{"compound": "Sn2P2Se6", "space_group": "R-3", "method": "r2SCAN+rVV10", "hole mass in the heaviest direction [mₑ]": 1.04, "holes' distance to the next band at their edge [eV]": 0.60, "electrons' least distance to the next band, among the states near their edge [eV]": 0.99, "holes' least distance to the next band, among the states near their edge [eV]": 0.33, "mean hole mass within the layers [mₑ]": 0.44}
{"compound": "InBi", "space_group": "P4/nmm", "method": "LDA", "volume [Å³ per atom]": 28.5, "experimental value": "volume 29.88 Å³/atom (diffraction)"}
{"compound": "Ba2CaF6", "space_group": "I4/mmm", "method": "r2SCAN", "magnetic moment [μB per atom]": 0.00}
{"compound": "double perovskite Ba2CdTeO6", "method": "r2SCAN", "hole mass in the heaviest direction [mₑ]": 2.50, "holes' distance to the next band at their edge [eV]": 0.00, "electrons' least distance to the next band, among the states near their edge [eV]": 3.56, "holes' least distance to the next band, among the states near their edge [eV]": 0.00, "distance from the electrons' edge to the other spin's [eV]": 0.00, "distance from the holes' edge to the other spin's [eV]": 0.00}